First-principles data

GGA-PBEsol run on Y4N2Br5Cl in Cm finished: formation energy = -2.06 eV/atom
BEEF-vdW run on rhombohedral La2PtAl3 in R-3m (remark: without LO-TO splitting) finished: ω_max(Γ) = 302 cm⁻¹
vdW-DF3-opt1 run on laitakarite (Bi4Se3) in R-3m (remark: without LO-TO splitting) finished: ω_max(Γ) = 159 cm⁻¹
HSE12s run on tetragonal TiPtAg in I4mm finished: minimum optical phonon frequency ω_min at the Γ point (imaginary modes negative) = 129.5 cm⁻¹
HSE06 hybrid DFT run on tetragonal BePbZn2S4 in I-42m, on the lattice of BeHgZn2S4 finished: mean nearest-neighbour (NN) spacing = 2.216 Å, ⟨d⟩ from the Pb site to its 4 NNs = 2.713 Å
HSE06 hybrid DFT run on tetragonal KNi2Se2 in I4/mmm (remark: doubtful: it relaxed to a cell whose proportions differ from the given one's by over 8%) finished: V/N = 20.5 Å3/atom [measured: volume = 20.49 Å³/atom (diffraction)]
GFN1-xTB (tight binding) run on AlB4N5 in I-4m2, -1.5% biaxial strain in the (001) plane finished: V/N = 6.8 Å3/atom
SevenNet-l3i5 (machine-learned potential) run on rhombohedral ordered Ba0.5Sr0.5ICl in R3m finished: Γ-point frequency of the computational cell's topmost phonon branch = 144.0 cm⁻¹
r2SCAN+D3(BJ) run on monoclinic Li2GaScO4 in P2/m finished: total (electronic + ionic) dielectric constant = 19.0
r2SCAN meta-GGA run on tetragonal LaCuRhGe2 in I-4m2 finished: DOS within ~0.2 eV of EF = 0.662 states/eV per atom, free-carrier plasma energy averaged over all directions = 4.585 eV, Drude ħω_p (ab-plane component) = 4.026 eV, ħω_p,c = 5.536 eV, directionally averaged resistivity–mean free path product = 12.30 10⁻¹⁶ Ω m², bulk resistivity × MFP, basal plane = 13.78 10⁻¹⁶ Ω m²
r2SCAN+D3(BJ) run on monoclinic CuBrCl in P2_1/m, on the lattice of AgBrCl finished: magnetic moment per atom = 0.33 Bohr magnetons per atom
LAK run on monoclinic ordered Sn2.5Ge0.5SiC in Cm finished: DOS within ~0.4 eV of EF = 0.059 states/eV per atom
r2SCAN meta-GGA run on IrNiGeSi in Pmn21 finished: lattice parameter along the a axis = 3.505 Å, b-axis length = 5.303 Å, c-axis length = 5.986 Å, D_calc = 10.49 g/cm³, mean nearest-neighbour (NN) spacing = 2.367 Å
CAM-B3LYP run on monoclinic BeAg2SnTe2Se2 in C2 finished: mixing enthalpy with respect to I-4 BeAg2SnSe4 and I-4 BeAg2SnTe4 = 13.10 meV/atom
GGA-PBEsol run on tetragonal Y2PdCd in P4/mmm finished: V/N = 22.9 Å3/atom
GGA-PBEsol run on monoclinic tin niobate in C2/c, -1.2% uniaxial strain along [100] finished: calculated Eg^dir = 1.787 eV
GGA-PBEsol run on rhombohedral Sc2SnTe in R3m finished: room-temperature resistivity = 48.0 μΩ-cm
HISS+SOC run on monoclinic ordered Al0.25In0.5Ga0.25OF in Cm (remark: doubtful) finished: directional harmonic mean hole mass ⟨1/mh*⟩⁻¹ = 6.824 m_e
vdW-DF2 run on triclinic Sr2Al2Si2PN5 in P1 finished: calculated energy gap = 2.84 eV
DFT-LDA run on trigonal MnNi3Ga2 in P-3m1 finished: V/N = 11.3 Å3/atom
MS1 run on MgZn3Se3Te in P3m1, +1% biaxial strain in the (11-20) plane finished: calculated energy gap = 0.81 eV
PBE0 run on AlN in Fm-3m, -1.6% uniaxial strain along [111] finished: calculated Eg^dir = 8.065 eV [measured: AlN (F-43m): smallest direct gap = 5.93 eV (film, spectroscopic ellipsometry)]
HLE16 run on orthorhombic FrK4Br5 in Immm (remark: doubtful) finished: directional harmonic mean hole mass ⟨1/mh*⟩⁻¹ = 2.983 m_e
r2SCAN+rVV10 run on tetragonal VIrGa in I4mm finished: formation energy = -0.46 eV/atom